Computed values

Within DFT-PBEsol, zinc-blende copper(I) chloride in #216 (uniaxial strain ∥ [001]: -2%) is found to have a volume per atom of 19 Å³/atom. In the lab, unstrained CuCl (F-43m) shows a volume of 19.90 Å³/atom (diffraction).
Within DFT-PBEsol, MgZnAsCl in P3m1 (at 3 GPa) is found to have a volume per atom of 22 Å³/atom.
In₃AuSn in #8 (biaxial ε∥ = -1.2%, (001) plane) was studied in PET-MAD-S 1.6 (machine-learned potential), where its volume per atom equals 24 Å³/atom.
Within DFT (LDA), hexagonal-diamond germanium is found to have a volume per atom of 22 Å³/atom. In experiments on Ge (Fd-3m), the volume is 22.64 Å³/atom (298 K, diffraction).
HfSiGe₂ in #160 was studied in PET-MAD-S 1.6 (machine-learned potential), where its volume per atom equals 25 Å³/atom.
RhPtO₄ in #47 was studied in DFT-PBE, where its volume per atom equals 11 Å³/atom.
CaAgP in #189 (uniaxial strain ∥ [0001]: +1.5%) was studied in PET-OMat-S (machine-learned potential), where its volume per atom equals 20 Å³/atom. Measurements on unstrained CaAgP (P-62m) find a volume of 19.93 Å³/atom (diffraction).
Within CHGNet 0.3.0 (machine-learned potential), rock-salt sodium bromide in #225 (biaxial ε∥ = -3.6%, (001) plane) is found to have a volume per atom of 26 Å³/atom. In the lab, unstrained NaBr (Fm-3m) shows a volume of 26.64 Å³/atom (diffraction).
Within DFT-PBEsol, CdAgCu in #74 (biaxial ε∥ = -1%, (010) plane) is found to have a volume per atom of 16 Å³/atom.
Ta₃Ga₂ in #127 (biaxial ε∥ = -1%, (110) plane) was studied in DFT-PBE, where its volume per atom equals 17 Å³/atom.
CrSb2 in Pnn2 was studied in MACE-MPA-0 (machine-learned potential), where its volume per atom equals 23 Å³/atom. In experiments on CrSb2 (Pnnm), the volume is 22.59 Å³/atom (diffraction).
stannite-type Cu₂CdSiTe₄ was studied in PET-OMAD-S (machine-learned potential), where its volume per atom equals 27 Å³/atom.
silver (pressurized to 4 GPa) was studied in PET-OMat-S (machine-learned potential), where its volume per atom equals 17 Å³/atom. Experiment gives Ag (Fm-3m) at ambient pressure a volume of 17.05 Å³/atom (293 K, diffraction).
Within DFT (LDA), antiperovskite Ti₃AlN (pressurized to 1.5 GPa) is found to have a volume per atom of 13 Å³/atom.
HfGeSi₄N₈ in #6 was studied in MACE-MPA-0 (machine-learned potential), where its volume per atom equals 12 Å³/atom.
Nb in Im-3m was studied in WC, where its volume per atom equals 18 Å³/atom. Measurements on it find a volume of 18.07 Å³/atom (diffraction).
Within DFT-PBE, GaAlO₃ in #148 is found to have a volume per atom of 9 Å³/atom.
Within DFT-PBEsol, Zr3C2 in P63/mmc is found to have a volume per atom of 15 Å³/atom.
Within PW91, W₆Ir₅Pt in #25 (pressurized to 5 GPa) is found to have a volume per atom of 15 Å³/atom.
copper(II) selenide in #216 was studied in DFT (r2SCAN), where its volume per atom equals 20 Å³/atom. As measured, CuSe (P63/mmc) has a volume of 19.31 Å³/atom (diffraction).
ordered Mg₀.₅Zn₀.₅O in #156 (pressurized to 3 GPa) was studied in PBEsol+U, where its volume per atom equals 12 Å³/atom.
Within DFT (r2SCAN), Ba₂Ag₂CS in #187 is found to have a volume per atom of 24 Å³/atom.
Within SevenNet-l3i5 (machine-learned potential), ordered Cd₀.₅Hg₀.₅Te in #156 is found to have a volume per atom of 37 Å³/atom.
Within MACE-MPA-0 (machine-learned potential), ZnCdGeSiO₆ in #146 is found to have a volume per atom of 11 Å³/atom.
TaNbSe₅ in #8 (uniaxial strain ∥ [001]: +1.5%) was studied in MACE-MPA-0 (machine-learned potential), where its volume per atom equals 34 Å³/atom.
Within DFT (r2SCAN), GeSi₁₁ in #8 (biaxial ε∥ = -2.4%, (001) plane) is found to have a volume per atom of 20 Å³/atom.
Si₇C in #215 was studied in Tersoff (force field), where its volume per atom equals 17 Å³/atom.
Within PBE+D3(BJ), sulfur in #221 is found to have a volume per atom of 17 Å³/atom. Measurements on S (Fddd) find a volume of 25.78 Å³/atom (diffraction).
Within DFT-PBEsol, MgZnHf₂O₆ in #146 (biaxial ε∥ = +1%, (112̄0) plane) is found to have a volume per atom of 11 Å³/atom.
Within DFT-PBEsol, InMnH₃ in #160 is found to have a volume per atom of 8 Å³/atom.
Within rigid-ion Morse (force field), Zn₄SnSiO₈ in #216 is found to have a volume per atom of 10 Å³/atom.
Within MACE-MPA-0 (machine-learned potential), Tl₂SiBrI₅ in #107 is found to have a volume per atom of 39 Å³/atom.